PBE gives tetragonal Ca₂ZrNbO₆ [#87] a D(E_F) of 0.277 states/eV per atom.
PBE predicts that orthorhombic AgCuO₄ [#38] has a volume of 10.9 Å³ per atom.
AM05 gives monoclinic TiWO₅ [#5] (remark: doubtful) an electron effective mass m* of 2.11 mₑ.
AM05 predicts that rhombohedral TaVC₂ [#166] has a density of states N(E) averaged over approximately E_F ± 0.2 eV of 0.397 states/eV per atom and an average Fermi velocity of 5.026 10⁵ m/s.
PBE predicts that NiGe [Pmmn] has a density ρ of 8.128 g/cm^3, a nearest-neighbor distance averaged over all atoms of 2.377 Å, a unit-cell edge length a of 3.283 Å, a lattice parameter b of 3.369 Å, a lattice parameter c of 4.852 Å and an avg. NN distance at the Ge site (10 neighbors) of 2.629 Å.
PBEsol predicts that D019 V₃Sn has a density of states N(E) averaged over approximately E_F ± 0.2 eV of 1.309 states/eV per atom.
PBE gives WMoN2 [P-6m2] a unit-cell edge length a of 2.859 Å, a lattice parameter c of 11.49 Å, a density ρ of 12.57 g/cm^3, a nearest-neighbor distance averaged over all atoms of 2.178 Å, a d_min(W–first shell) of 2.175 Å and a maximum first-shell bond length around tungsten of 2.200 Å.
MACE-MPA-0 (machine-learned potential) gives cubic W₃Mn [#223] a bulk modulus B_0 of 125 GPa.
PBEsol gives polar orthorhombic HfO₂ [#29] (-2.4% biaxial strain in the (001) plane) a volume of 10.5 Å³ per atom. As measured, unstrained HfO2 (P21/c) has a volume of 11.53 Å³/atom (diffraction).
LAK predicts that trigonal HgS [#152] has a computed E_g of 0.00 eV. In experiments on it, the band gap is 2.0 eV (α (cinnabar, hexagonal)).
PBEsol gives a sheet of HfSe₂ an ionisation energy of 5.46 eV.
MACE-MPA-0 (machine-learned potential) gives trigonal GeZn₂O₃ [#156] an elastic tensor component C11 of 109.2 GPa, an elastic tensor component C12 of 114.8 GPa, an elastic tensor component C13 of 45.24 GPa, an elastic tensor component C33 of 117.6 GPa and an elastic tensor component C44 of -31.94 GPa.